DFT results

[PBE] TaNbV2N4 in Pm, +1.5% strain applied along the [100] axis: density of states within about 0.4 eV of the Fermi level = 0.172 states/eV per atom, energy relative to the unstrained cell = 3.617 meV/atom, uniaxial stress, positive in tension = 7.938 GPa
[PBEsol] MoCrBi4 in C2, +2% strain applied along the [001] axis: lattice constant a = 12.45 Å, lattice constant b = 6.714 Å, lattice constant c = 9.577 Å, density = 10.68 g/cm³, mean distance to the nearest neighbour = 2.794 Å, shortest distance from Mo to its first shell of neighbours = 2.777 Å
[Tersoff (force field)] 4H-Ge in P63/mmc: volume = 22.6 Å³/atom; vs experimental value: Ge (Fd-3m): volume 22.63 Å³/atom (diffraction)
[PBEsol] β-GaN: static dielectric constant = 10.5; vs experimental value: static permittivity 9.4 (zincblende, 300 K)
[PBEsol] NZP-type CaTi4P6O24, under uniaxial strain of +2.25% in the [0001] direction, other dimensions fixed (remark: doubtful): hole mass (harmonic mean over directions) = 6.223 m_e
[PBE] Cr3Mn3Zn2C2 in P-4m2: formation energy = 0.03 eV/atom
[PBE] Ni4GeSi in C2/m: volume = 11.5 Å³/atom
[PBEsol] 4H-Cu in P63/mmc (remark: doubtful): mean Fermi velocity = 10.36 10⁵ m/s
[PBE+D3(BJ)] TaTe2 in Pa-3: density = 9.235 g/cm³, mean distance to the nearest neighbour = 2.792 Å, lattice constant a = 6.795 Å, shortest distance from Ta to another atom = 2.792 Å; vs experimental value: TaTe2 (C2/m): density 9.4 g/cm³
[GFN1-xTB (tight binding)] HfTi3O8 in Cm, -2.25% biaxial strain in the (001) plane: mean electron effective mass = 2.07 m_e
[GLLB-SC] A-type Y2O3 in P-3m1, at 2.5 GPa: hole mass (harmonic mean over directions) = 1.271 m_e
[PBEsol] Cd2Zn3S4Se in R3m, external pressure of 1.5 GPa: theoretical smallest direct gap = 1.244 eV
[bond-order (force field)] zinc-blende GaAs in F-43m, (110) plane strained biaxially by +1%: energy relative to the unstrained cell = 2.079 meV/atom, mean in-plane stress, positive in tension = 1.453 GPa
[LDA] ordered SnS0.125Se0.875 in Pm: volume = 25.3 Å³/atom
[PBE+U] ScVGe2O7 in Cmme: formation energy = -2.58 eV/atom
[PBE+D3(BJ)] Pt3SSe5 in P3m1, +3% biaxial strain in the (0001) plane: strain normal to the (0001) plane = -3.921 %